compound, symmetry, functional, remark, result, observed
Tl₃SiTe₃, #2, G0W0@r2SCAN (with r2SCAN's spin-orbit coupling added), -, calculated least direct gap by G0W0 with spin-orbit coupling 1.53 eV; calculated excess of the least direct gap over the band gap by G0W0 with spin-orbit coupling 0.02 eV, -
Ca₂BiO₂(AsO₄), #36, r2SCAN+rVV10, -, volume 14.4 Å³/atom, volume = 14.75 Å³/atom (diffraction)
GaVO₄, #13, r²SCAN, -, volume 9.6 Å³/atom, -
dehydroxylated pyrophyllite (Al₂Si₄O₁₁), -, HSE06, -, calculated least direct gap 6.11 eV, -
ringwoodite (Mg₂SiO₄), -, r²SCAN, -, magnetic moment 0.00 μB/atom, -
Sc2GeS, R-3m, HSE06, -, calculated band gap 0.00 eV, -
SnWO4, Pnna, r²SCAN, -, formation energy -2.02 eV/atom, "SnWO4 (phase not stated): formation enthalpy = -1163 kJ/mol, or -2.009 eV/atom (298 K)"
hexagonal Co₃N, -, r²SCAN, -, largest atomic moment 1.35 μB; magnetisation 0.00 T; size of the spin polarisation at Fermi level 0.00 %; lead of parallel spins over the best other order -21 meV per magnetic atom, -
TiSnSb, #70, r²SCAN, -, volume 21.8 Å³/atom, volume = 21.56 Å³/atom (diffraction)
Ag₃BiTe₃, #148, r²SCAN, -, shear modulus 14 GPa; Young's modulus 38 GPa, -
chalcopyrite-type ZnSnP₂ (110) surface, -, r2SCAN+rVV10, -, ionization potential 5.38 eV, ZnSnP2 (I-42d): ionisation energy = 5.2 eV
As₁₆S₁₇, #3, HSE06+D3, -, calculated band gap 2.15 eV, -
Ag₂GeTeS₂, #44, HSE06, -, calculated least direct gap 0.97 eV, -
La₂MgSnO₆, #14, HSE06, -, magnetic moment 0.00 μB/atom, -
MnNiAl2, P4/mmm, r²SCAN, -, volume 12.7 Å³/atom, -
KLiTiF₆, #149, r²SCAN, -, formation energy -3.51 eV/atom, -
BeGeAsP, #9, "HSE06, with r2SCAN's spin-orbit correction", -, calculated band gap in the cell 1.33 eV, -
Hf₃Cu₄ (110) surface, #139, r²SCAN, -, surface energy 1.83 J/m2, -
Sr(N₃)₂, #70, HSE06, -, volume 15.2 Å³/atom, -
YAl₃N₄, #215, r²SCAN, -, formation energy -1.41 eV/atom, -
Ca₂Cd₃Sn₆ (110) surface, #63, r²SCAN, -, surface energy 0.63 J/m2, -
Mn2V3O8, C2/m, r2SCAN+U, -, bulk modulus 149 GPa, -
HfVGe, I4/mmm, r²SCAN, -, formation energy -0.69 eV/atom, -
Ca₂NiSi, #38, r²SCAN, the magnetic order is undecided, magnetic moment 0.00 μB/atom, -
MgGaVO₄, #74, r2SCAN+U, -, formation energy -2.56 eV/atom, -
Cu₂MnSiTe₄, #121, r²SCAN, -, bulk modulus 54 GPa, -
Sr₂ZnN₂, #139, HSE06, -, calculated band gap 1.66 eV, -
defect chalcopyrite ZnIn₂Te₄, -, HSE06+D3, -, calculated band gap 1.83 eV, "band gap = 1.4 eV (roughly, a direct gap, at an unstated temperature, by optical absorption)"
Cs₂VF₅, #123, r2SCANh, -, magnetic moment 0.00 μB/atom, -
AlB2-type BaGa₂ (0001) surface, #191, r2SCAN+rVV10, -, work function 1.64 eV, -
pyrite-type MnS₂, -, r²SCAN, -, density 3.56 g/cm³; cohesive energy 3.76 eV/atom, "density = 3.47 g/cm³ (hauerite, natural mineral, specific gravity, 2.62% Fe)"
La₂Rh₆B, #225, r²SCAN, -, bulk modulus 164 GPa, -